monoclinic SnGeSi4O12 (C2, #5), at 4 GPa; HSE06@PBE; calculated lowest direct band-gap energy E_dir: 5.854 eV
rhombohedral ordered In1.5Al0.5O3 (R3, #146), -3.6% biaxial strain in the (0001) plane, other dimensions held; HSE06@PBE; calculated lowest direct band-gap energy E_dir: 3.968 eV
trigonal ordered AgCl0.25I0.75 (P3m1, #156); HSE06@PBE; calculated lowest direct band-gap energy E_dir: 2.036 eV
24R-SiC; rSCAN; calculated lowest direct band-gap energy E_dir: 3.273 eV; vs expt.: SiC (cubic, F-43m): smallest direct gap 6.0 eV (300 K)
tetragonal ordered Zn0.5Cd0.5Te (P-4m2, #115), at 3 GPa; DFT (PBEsol); calculated lowest direct band-gap energy E_dir: 1.149 eV
kesterite-type Cu2ZnSnS4, +1.6% biaxial strain in the (001) plane; DFT (PBEsol) (remark: doubtful: the gap is so narrow that the bands may be crossed or inverted); calculated lowest direct band-gap energy E_dir: 0.053 eV
beta-Li3N (P6_3/mmc, #194), +2.25% biaxial strain in the (10-10) plane; HSE06@PBE; calculated lowest direct band-gap energy E_dir: 3.353 eV
Sc3In2N5 (R-3m), -1.2% biaxial strain in the (0001) plane; DFT (PBEsol); calculated lowest direct band-gap energy E_dir: 1.673 eV
SrCaZrTiO6 (F-43m); HSE06 hybrid DFT; calculated lowest direct band-gap energy E_dir: 3.960 eV
rhombohedral KBiO2 (R-3m, #166), at 2.5 GPa; r2SCAN+D3(BJ); calculated lowest direct band-gap energy E_dir: 2.076 eV
tetragonal ordered PbZr0.5Ti0.5O3 (P4mm, #99), -2% uniaxial strain along [001]; DFT (PBE); calculated lowest direct band-gap energy E_dir: 2.899 eV
monoclinic HgGaSeTe (C2, #5), on the lattice of InGaSeTe; HSE06@PBE; calculated lowest direct band-gap energy E_dir: 1.797 eV
fergusonite LaNbO4 (C2/c, #15), +3% biaxial strain in the (001) plane, other dimensions held; HSE06@PBE; calculated lowest direct band-gap energy E_dir: 5.814 eV; vs expt.: LaNbO4 (C2/c): optical gap 4.35 eV (from a fit that allows for excitons, at an unstated temperature, by diffuse reflectance, on a powder)
tetragonal BaAl2TiO6 (P4/mmm, #123); HSE06 hybrid DFT; calculated lowest direct band-gap energy E_dir: 1.726 eV
cubic PbF2 (Fm-3m, #225), +2.4% biaxial strain in the (001) plane; GW (G0W0 from PBE); calculated lowest direct band-gap energy E_dir: 6.425 eV; vs expt.: unstrained PbF2 (CaF2 type, Fm-3m): band gap 5.0 eV (approximate)
quartz (SiO2) (P3_121, #152), -2% biaxial strain in the (0001) plane; rev-vdW-DF2; calculated lowest direct band-gap energy E_dir: 6.492 eV; vs expt.: unstrained SiO2 (P42/mnm): optical gap 8.75 eV (single crystal, 290 K, optical absorption threshold)
orthorhombic ordered Sn0.5Ge0.5O2 (Pmn2_1, #31); DFT (PBE); calculated lowest direct band-gap energy E_dir: 1.041 eV
trigonal ordered Mg0.5Zn0.5O (P3m1, #156), +3.6% uniaxial strain along [0001], other dimensions held; GW (G0W0 from PBE); calculated lowest direct band-gap energy E_dir: 3.201 eV; vs expt.: Mg0.5Zn0.5O (alloy, P63mc): band gap 4.5 eV (film)
anatase HfO2; revPBE; calculated lowest direct band-gap energy E_dir: 4.732 eV; vs expt.: HfO2 (phase not stated): smallest direct gap 5.9 eV
rutile SnO2 (P4_2/mnm, #136), +1.6% uniaxial strain along [001], other dimensions held; DFT (PBE); calculated lowest direct band-gap energy E_dir: 0.849 eV; vs expt.: unstrained SnO2 (tetragonal, P42/mnm): band gap 3.6 eV
rhombohedral ordered Hf0.4Zr0.4Ti0.2O2 (R-3m, #166); PBEsol0; calculated lowest direct band-gap energy E_dir: 4.448 eV
Ge2SSe (Pm), +2% biaxial strain in the (001) plane; HSE06@PBE; calculated lowest direct band-gap energy E_dir: 1.726 eV; vs expt.: unstrained Ge2SSe (alloy, Pnma): smallest direct gap 1.38 eV (polarised absorption and photoreflectance)
rhombohedral InGa2Sb3 (R3, #146); r2SCANh; calculated lowest direct band-gap energy E_dir: 0.442 eV
trigonal ordered Ga0.75Al0.25Te0.125Se0.875 (P3m1, #156); DFT-LDA; calculated lowest direct band-gap energy E_dir: 0.475 eV
orthorhombic ordered Sn0.5Si0.5O2 (Cmmm, #65), at 3 GPa; DFT-LDA; calculated lowest direct band-gap energy E_dir: 2.451 eV
NaNbO3 (R3c); HSEsol; calculated lowest direct band-gap energy E_dir: 4.079 eV; vs expt.: NaNbO3 (Pbcm): smallest direct gap 4.45 eV (295 K, spectroscopic ellipsometry)
tetragonal LaInScAlO6 (I-4, #82); rSCAN; calculated lowest direct band-gap energy E_dir: 2.442 eV
RbNbO3 (P4mm), on the lattice of KNbO3; DFT (PBE); calculated lowest direct band-gap energy E_dir: 2.429 eV
wurtzite ZnS (P6_3mc, #186), -2.4% biaxial strain in the (0001) plane; GLLB-SC; calculated lowest direct band-gap energy E_dir: 3.786 eV; vs expt.: unstrained ZnS (2H, P63mc): band gap 3.91 eV (2 K, gap at Gamma)
trigonal ordered Sc0.5In0.25Al0.25N (P3m1, #156); GW (G0W0 from PBE); calculated lowest direct band-gap energy E_dir: 2.579 eV
rhombohedral Na3AsSe3 (R3c, #161); r2SCAN meta-GGA; calculated lowest direct band-gap energy E_dir: 2.179 eV
monoclinic ordered Ga0.75Al0.25P0.25As0.75 (Cm, #8), +0.8% biaxial strain in the (010) plane; PBE0@PBE; calculated lowest direct band-gap energy E_dir: 2.297 eV